Within GGA-PBE, the CoPd (11$\bar{2}$0) surface (R$\bar{3}$m, rhombohedral) (5.4 Å film) is found to have a calculated E$_g$ of 0.00 eV. Experiment gives bulk Pd0.5Co0.5 (alloy) a band gap of 0 eV (metallic, no gap).
The (010) surface of In2Al2N3P (Cm) (5.3 Å film) was studied in HSE, where its calculated E$_g$ equals 1.86 eV.
the ordered Mg$_{0.5}$Zn$_{0.5}$O (11$\bar{2}$0) surface (R3m, rhombohedral) (9.7 Å film) was studied in GGA-PBEsol, where its calculated E$_g$ equals 1.86 eV. In experiments on Mg0.5Zn0.5O (alloy, P63mc), the band gap is 4.5 eV (film).
Within LAK, Pb$_3$Sn$_2$Se$_2$S$_3$ (C2/m, monoclinic) is found to have a calculated E$_g$ of 0.53 eV.
The (11-20) surface of BaLu2Zr (P-6m2) (5.2 Å film) was studied in GGA-PBEsol, where its calculated E$_g$ equals 0.00 eV.
Li$_4$SiGeO$_6$ (Cm, monoclinic) was studied in HSE06@PBE, where its calculated E$_g$ equals 6.09 eV.
A sheet of Hf4Te7Se was studied in DFT-LDA, where its calculated E$_g$ equals 0.00 eV.
Within r²SCAN, the fcc Co (001) surface (13.9 Å film) is found to have a calculated E$_g$ of 0.00 eV. As measured, bulk Co (A1, Fm-3m) has a band gap of 0 eV (metallic, no gap).
the ordered Ga$_{0.5}$Al$_{0.5}$As (11$\bar{2}$0) surface (P3m1, trigonal) (6.1 Å film) was studied in HSE06@PBE, where its calculated E$_g$ equals 1.55 eV.
Within HSE, a two-dimensional (2D) nanosheet of ordered GeS0.25Se0.25Te0.5 (P2_1/m) (2 ML) is found to have a calculated E$_g$ of 1.02 eV.
CdAs2 (I4122) was studied in HSE06@PBE, where its calculated E$_g$ equals 0.78 eV. Measurements on it find a band gap of 1.0 eV (298 K).
MgSb2O6 (P42/mnm) was studied in r2SCAN+D3(BJ), where its calculated E$_g$ equals 2.21 eV. Experimentally, it has an optical gap of 4.3 eV (powder, optical).